{"compound": "ScInCrF6", "space_group": "C2", "system": "(100) surface, 5.8 Å film", "method": "r2SCAN+rVV10", "net moment [μB/atom]": 0.44}
{"compound": "CaPb4S5", "space_group": "Immm", "system": "(010) surface, 8.8 Å film", "method": "HSEsol", "calculated band gap [eV]": 1.64}
{"compound": "monoclinic Hf₂VS₄Se₂", "space_group": "No. 12", "system": "free-standing 2D crystal, N = 2 layers", "method": "rVV10", "density of states within about 0.2 eV of the Fermi level [states/eV per atom]": 0.475, "spin polarisation near the Fermi level [%]": 89.95, "largest spin moment on one atom [μB]": 1.106}
{"compound": "SrLu2O4", "space_group": "Fddd", "method": "DFT (LDA)", "calculated widest gap near the Fermi level [eV]": 3.061, "calculated gap between filled and empty levels [eV]": 3.061}
{"compound": "trigonal RuRhCoAl", "space_group": "No. 156", "system": "(112̄0)-oriented surface, 8.2 Å thick film", "method": "DFT (PBEsol)", "density of states within about 0.2 eV of the Fermi level [states/eV per atom]": 1.217, "spin polarisation near the Fermi level [%]": -20.56, "largest spin moment on one atom [μB]": 1.848}
{"compound": "orthorhombic FePtCu", "space_group": "No. 44", "system": "(010)-oriented surface, 9.1 Å thick film", "method": "HISS", "remark": "doubtful: it includes the strain energy of another functional's geometry", "surface energy [J/m2]": 1.68}
{"compound": "orthorhombic MoCo₅PtAl", "space_group": "No. 38", "system": "neutral point defect Co_Mo, 32-atom simulation cell", "method": "DFT (PBEsol)", "mean outward shift of the defect site's first shell of neighbours [Å]": -0.035, "largest shift of a host atom [Å]": 0.052}
{"compound": "rhombohedral NaBa₃BiO₆", "space_group": "No. 167", "method": "hybrid DFT (HSE06)", "calculated widest gap near the Fermi level [eV]": 3.657, "calculated gap between filled and empty levels [eV]": 3.657}
{"compound": "hexagonal ScCr₆Ge₆", "space_group": "No. 191", "system": "(101̄1)-oriented surface, 7.6 Å thick film", "method": "BEEF-vdW", "remark": "doubtful: the cells may be in different spin or electronic states, so their differences needn't come from the stated change", "net moment [μB/atom]": 0.38}
{"compound": "trigonal BaScP₂O₈", "space_group": "No. 164", "system": "point defect Si_P, site fraction 1/6", "method": "DFT (r2SCAN)", "substitution energy [eV]": 1.99}
{"compound": "tetragonal MoPt₂Ag", "space_group": "No. 123", "system": "neutral point defect Va_Ag, 32-atom simulation cell", "method": "hybrid DFT (HSE06)", "density of states within about 0.4 eV of the Fermi level [states/eV per atom]": 0.496}
{"compound": "In3AlP3As", "space_group": "Amm2", "method": "DFT (PBEsol)", "volume [Å³/atom]": 24.7}
{"compound": "HgZn4S2Te3", "space_group": "R3m", "system": "(11-20) surface, 8.3 Å film", "method": "mBEEF", "calculated band gap [eV]": 1.69}
{"compound": "monoclinic Rh₃Co₂Al₅", "space_group": "No. 10", "method": "DFT (PBEsol)", "volume [Å³/atom]": 12.4}
{"compound": "La3Ag2Zn", "space_group": "P4/mmm", "system": "(110) surface, 5.3 Å film", "method": "r2SCAN+SOC", "work function [eV]": 2.72}
{"compound": "monoclinic Ga₃AlP₂Sb₂", "space_group": "No. 5", "system": "neutral point defect Ga_Sb, 32-atom simulation cell", "method": "DFT (PBEsol)", "remark": "doubtful", "net spin moment of the cell [μB]": 0.214, "largest spin moment on one atom [μB]": 0.028}
{"compound": "rhombohedral AgCrTe₂", "space_group": "No. 166", "method": "DFT (r2SCAN)", "net moment [μB/atom]": 0.75}
{"compound": "scandium aluminate perovskite", "method": "SevenNet-0 (machine-learned potential)", "volume [Å³/atom]": 9.6, "experiment": "volume 9.30 Å³/atom (293 K, diffraction)"}
{"compound": "orthorhombic Ca₂SnSe₄", "space_group": "No. 55", "system": "(010)-oriented surface, 17.5 Å thick film", "method": "HSEsol", "ionization energy [eV]": 5.65}
{"compound": "trigonal Zr₃Mn₈Ga", "space_group": "No. 156", "system": "neutral point defect Va_Mn (next to 6 Mn), 36-atom simulation cell", "method": "DFT (r2SCAN)", "remark": "doubtful: the cells may be in different spin or electronic states, so their differences needn't come from the stated change", "net spin moment of the cell [μB]": 31.74, "largest spin moment on one atom [μB]": 2.061}
{"compound": "ZnCrAlS4", "space_group": "Imma", "system": "neutral Cr-on-Al antisite, 28-atom cell", "method": "DFT (PBEsol)", "net spin moment of the cell [μB]": 15, "largest spin moment on one atom [μB]": 2.747}
{"compound": "tetragonal Ca₂Y₄AlGaO₂", "space_group": "No. 139", "method": "optB88-vdW", "remark": "doubtful: it includes the strain energy of another functional's geometry", "energy of mixing from CaY2AlO and CaY2GaO in the P4/mmm structure [meV/atom]": 0.113}
{"compound": "trigonal Mg₂Cd₂S₃Te", "space_group": "No. 156", "system": "(112̄0)-oriented surface, 10.5 Å thick film", "method": "sX-LDA", "electron affinity [eV]": 3.91}
{"compound": "Ag3AsO4", "space_group": "P-43n", "system": "Se substituting for As, 1 in 4", "method": "hybrid DFT (HSE06)", "density of states within about 0.4 eV of the Fermi level [states/eV per atom]": 0.045}
{"compound": "tetragonal Sc₃Ru₂Co", "space_group": "No. 123", "system": "(101)-oriented surface, 11.9 Å thick film", "method": "DFT (r2SCAN)", "mean distance to the nearest neighbour [Å]": 2.646, "distance between the film's outermost nuclei [Å]": 10.71, "shortest distance between two atoms [Å]": 2.546}
{"compound": "trigonal Ta₂NbWC₂", "space_group": "No. 156", "system": "(112̄0)-oriented surface, 6.2 Å thick film", "method": "DFT (r2SCAN)", "calculated band gap [eV]": 0.00}
{"compound": "cubic Sc₄CdZnO₈", "space_group": "No. 216", "system": "neutral point defect Oᵢ, 28-atom simulation cell", "method": "hybrid DFT (HSE06)", "calculated widest gap near the Fermi level [eV]": 4.474, "calculated gap between filled and empty levels [eV]": 4.474}
{"compound": "Y2ScAlO6", "space_group": "R-3", "system": "(11-20) surface, 10.9 Å film", "method": "DFT (r2SCAN)", "surface energy [J/m2]": 1.31}
{"compound": "MnFe2PdNi2", "system": "(110) film, about 7 Å thick, with Re for the outermost Mn", "method": "DFT (r2SCAN)", "remark": "doubtful", "work function [eV]": 4.65}
{"compound": "La5Ag4Sn", "space_group": "P4/mmm", "system": "(101) surface, 14.6 Å film", "method": "r2SCAN+SOC", "remark": "doubtful: it includes the strain energy of another functional's geometry", "surface energy [J/m2]": 0.94}
{"compound": "Zr₂TaFe", "system": "(110) surface slab, ~9 Å thick, outermost Fe replaced by Co", "method": "BLYP", "density of states within about 0.2 eV of the Fermi level [states/eV per atom]": 0.899}
{"compound": "orthorhombic WAlO₄", "space_group": "No. 65", "method": "rev-vdW-DF2", "density of states within about 0.4 eV of the Fermi level [states/eV per atom]": 0.205}